We ran r2SCAN on MgHg3S2Te2 (R3m, #160) ((0001) in-plane biaxial strain of +2%) and found that its V/N is 31 A^3/atom.
We ran LDA on CuSbS (Pmn21, #31) and found that its V/N is 19 A^3/atom.
Experimentally, LaSCl (Pbcm) has a volume of 28.01 Å³/atom (diffraction). We ran HSE06 on lanthanum sulfide chloride (Pnma, #62) and found that its V/N is 24 A^3/atom.
We ran optB88-vdW on HfTi2Ga (P4/mmm, #123) and found that its V/N is 17 A^3/atom.
We ran HISS on LaScSe2 (R3m, #160) and found that its V/N is 24 A^3/atom.
We ran LDA on ordered NiSn0.5Ge1.5 (Pn-3m, #224) and found that its V/N is 16 A^3/atom.
When Pd7Sb (Fm-3m, #225) is calculated with HSEsol, the V/N is 15 A^3/atom.
Experiment gives InNbO4 (P2/c) at ambient pressure a volume of 11.96 Å³/atom (diffraction). When wolframite indium niobate (P = 4 GPa) is calculated with r2SCAN, the V/N is 12 A^3/atom.
When In3GaPAs3 (P3m1) is calculated with PBEsol, the V/N is 26 A^3/atom.
We ran MS1 on K2NaAuF6 (Fm-3m, #225) and found that its V/N is 16 A^3/atom.
We ran SevenNet-l3i5 (machine-learned potential) on Ir2ZnAl (I4/mmm, #139) and found that its V/N is 14 A^3/atom.
We ran r2SCAN on TaWPd6 (Cmmm, #65) and found that its V/N is 15 A^3/atom.